First-principles data

| compound | symmetry | case | method | calculated band gap [eV] | lab value |
|---|---|---|---|---|---|
| SnGe3C2 | P3m1, no. 156 | pressure: 5 GPa | M06-SX | 0.00 | - |
| Si2S3O | C2 | - | HSE06 | 4.51 | - |
| γ-indium(II) selenide | - | - | rev-vdW-DF2 | 0.15 | band gap = 1.35 eV (at an unstated temperature, from exciton peaks in transmission) |
| Au2Al | Cmc21 | - | r²SCAN | 0.00 | Au2Al (phase not stated): band gap = 0 eV (metallic, no gap) |
| magnesium wolframate | Cmcm, no. 63 | - | HSE06 | 6.19 | MgWO4 (P2/c): band gap = 4.95 eV (77 K, excitation threshold of thermally stimulated luminescence) |
| AlGa2Rh3 | P4/mmm, no. 123 | - | AM05 | 0.00 | - |
| CuInS2 | P3m1, no. 156 | in the unit cell of YCuS2 | HSE06 | 1.21 | unstrained CuInS2 (chalcopyrite, I-42d): band gap = 1.53 eV (single crystal, 300 K, spectroscopic ellipsometry) |
| zinc monoxide | R3m, no. 160 | - | HSE06 | 2.45 | ZnO (phase not stated): band gap = 3.35 eV (bulk, listed as optical band gap) |